Calculated properties

According to G0W0@HSE06 with spin-orbit coupling, LiCdBi in F-43m has an E_inv (G0W0, negative for inverted bands) of -1.05 eV, an energy margin of the class assignment at the G0W0 level of 1.05 eV and a lasting inversion energy from one-shot GW of 0.00 eV. According to r2SCAN+U, Ni2MoO6 in No. 1 (remark: the magnetic order is undecided) has a maximum local moment m_max of 1.74 μ_B, a saturation magnetization of 0.23 T, a magnitude of the spin polarization at the Fermi level of 100 % and an energetic preference for ferromagnetism over the lowest-lying alternative ordering of -16 meV per magnetic atom. At the DFT-r2SCAN level, the (10-10) surface plane of Zr3Re3Si2B in No. 189 shows a surface energy γ of 2.64 J/m^2. According to r2SCAN+rVV10, Ge7S12F4 in No. 81 has a cell volume per atom of 21.5 Å³/atom. At the DFT-r2SCAN level, AgTiVO5 in P-1 shows a calculated density of 4.88 g/cm^3, an energy relative to the most stable decomposition products of 24 meV/atom and an energy of cohesion of 5.69 eV/atom. At the r2SCAN+rVV10 level, CoInIrS4 in No. 91 shows a calculated density of 6.24 g/cm^3, an energy relative to the most stable decomposition products of 7 meV/atom and an energy of cohesion of 4.53 eV/atom. At the DFT-HSE06 level, Mg3SbN in No. 164 shows a calculated smallest valence-to-conduction band separation at the same k-point of 1.37 eV and a calculated band gap including spin-orbit coupling of 1.04 eV. In the lab, Mg3SbN (Pm-3m) shows a smallest direct gap of 1.3 eV (film, 295 K, optical absorption onset). At the r2SCAN+rVV10 level, NbCO4 in No. 12 shows a magnetic moment per atom of 0.00 μ_B/atom. According to r2SCAN+rVV10, HgReCl6 in No. 151 has a heat of formation of -0.89 eV/atom. At the DFT-r2SCAN level, Ni2Pd3 in No. 164 shows a maximum local moment m_max of 1.04 μ_B, a saturation magnetization of 0.49 T, a magnitude of the spin polarization at the Fermi level of 67 % and an energetic preference for ferromagnetism over the lowest-lying alternative ordering of 6 meV per magnetic atom. According to DFT-r2SCAN, Ni2Co2SeS7 in Pm has a maximum local moment m_max of 1.37 μ_B, a saturation magnetization of 0.38 T, a magnitude of the spin polarization at the Fermi level of 99 % and an energetic preference for ferromagnetism over the lowest-lying alternative ordering of 8 meV per magnetic atom. According to DFT-r2SCAN, MnFeIn2O6 in No. 14 has a calculated band gap Eg of 0.53 eV. According to DFT-r2SCAN, FePd3Al4 in No. 229 has a calculated density of 7.29 g/cm^3, an energy relative to the most stable decomposition products of 22 meV/atom, an energy of cohesion of 4.65 eV/atom and a density of states at the Fermi level of 0.21 per eV per atom. At the r2SCAN+U level, SrLa2MnO6 in P21/c shows a heat of formation of -3.12 eV/atom. At the r2SCAN+U level, VBrF2 in No. 141 shows a shear modulus of 34 GPa and a Young's modulus of 85 GPa. At the r2SCAN+rVV10 level, InGaSbAs in P3m1 shows a compression modulus of 54 GPa. At the r2SCAN+U level, KSr2Ti2OsO9 in No. 99 shows a compression modulus of 177 GPa. According to DFT-r2SCAN, Al3NbO6 in No. 2 has a calculated density of 4.79 g/cm^3, an energy relative to the most stable decomposition products of 105 meV/atom and an energy of cohesion of 6.45 eV/atom. According to r2SCAN+U, CuFeNbO6 in No. 4 has a cell volume per atom of 11.5 Å³/atom. According to DFT-r2SCAN, Cs2Ti2NbTe5 in No. 187 (remark: the magnetic order is undecided) has a maximum local moment m_max of 1.18 μ_B, a saturation magnetization of 0.00 T, a magnitude of the spin polarization at the Fermi level of 0.00 % and an energetic preference for ferromagnetism over the lowest-lying alternative ordering of -2 meV per magnetic atom. According to DFT-r2SCAN, Mg5Ni2RuO8 in No. 139 has a maximum local moment m_max of 1.55 μ_B, a saturation magnetization of 0.00 T and an energetic preference for ferromagnetism over the lowest-lying alternative ordering of -188.7 meV per magnetic atom. At the DFT-r2SCAN level, Sb2TeO8 in No. 2 (nonmagnetic calculation) shows a calculated density of 6.43 g/cm^3 and an energy of cohesion of 3.87 eV/atom. At the r2SCAN+U level, Sr3Fe2O5 in No. 65 shows a maximum local moment m_max of 3.37 μ_B, a saturation magnetization of 0.00 T and an energetic preference for ferromagnetism over the lowest-lying alternative ordering of -102 meV per magnetic atom. Experiment gives Sr3Fe2O5 (Immm) an ordered moment of 2.76 μB (for Fe, at 1.4 K, by neutron diffraction, on a powder). At the DFT-r2SCAN level, Nb3AlC in No. 63 shows a cell volume per atom of 15.1 Å³/atom.